DFT results

Crystal, Space group, System, Functional, Remark, Result, expt.
zinc-blende TiC, F-43m, -, r2SCAN, -, cell volume per atom 13.2 Å^3/atom, TiC (Fm-3m): volume = 10.13 Å³/atom (diffraction)
CsCl-type NaCl, -, -, GW (G₀W₀@PBEsol), -, theoretical band gap 6.61 eV, "NaCl (cubic, Fm-3m): band gap = 8.8 eV"
monoclinic Ta2VMn, P2/m, -, LDA, -, cell volume per atom 14.3 Å^3/atom, -
orthorhombic SrTiO3, Amm2, -, PBEsol, without LO-TO splitting, highest phonon wavenumber at q = 0 (without LO–TO splitting) 544 cm-1, "SrTiO3 (cubic perovskite, Pm-3m): highest zone-centre phonon = 544 cm⁻¹ (single crystal, 300 K, infrared ellipsometry)"
tetragonal HgBrI, P-4m2, -, RPBE+D3, doubtful: it includes the strain energy of another functional's geometry, formation energy per atom -0.42 eV per atom, -
CsCl-type LuHg, Pm-3m, -, vdW-DF-cx, -, theoretical band gap 0.00 eV, -
cubic GeTe, Fm-3m, -, GW (G₀W₀@PBE), -, theoretical band gap 0.45 eV, "GeTe (R3m): optical gap = 0.8 eV (crystalline, approximate absorption edge, probably Burstein-shifted above the true gap)"
tetragonal Mg6CdZnO8, P4/mmm, "+2% uniaxial deformation along [001], cell otherwise fixed", PBE, -, theoretical minimum direct band gap 3.125 eV, -
hexagonal Na3As, P63/mmc, -, PBE, doubtful: the gap is so narrow that the bands may be crossed or inverted, theoretical minimum direct band gap 0.092 eV, -
rhombohedral SnGe2Si7, R3m, -, LAK, doubtful: it includes the strain energy of another functional's geometry, formation energy per atom 0.11 eV per atom, -
rocksalt AgBr, -, -, GW (G₀W₀@PBE), -, theoretical minimum direct band gap 3.959 eV, "AgBr (phase not stated): smallest direct gap = 4.44 eV (4.2 K, exciton peak plus binding energy, optical absorption)"
monoclinic Ga3AlN4, Cm, -, RPBE+D3, -, theoretical minimum direct band gap 2.575 eV, "Ga3AlN4 (alloy, P63mc): band gap = 3.95 eV (film, 106 nm, 300 K, spectroscopic ellipsometry)"
orthorhombic LiFeVO4, Cmcm, -, PBE+U, -, maximum site-projected spin moment 3.740 μB, -
monoclinic Pt7NiGe2Si6, Pm, [100] axis strained uniaxially by -1.6%, LDA, -, distance from nickel to the furthest atom in its first coordination sphere 2.859 angstrom; average Poisson strain 0.529 %, -
WMo3Te8, Pmm2, -, TASK, doubtful, directionally averaged hole effective mass (harmonic mean) 0.658 m₀, -
CdZnSn2O6, R3, +3% biaxial strain in the (10-10) plane, MACE-MPA-0+D3(BJ) (machine-learned potential), -, cell volume per atom 12.8 Å^3/atom, -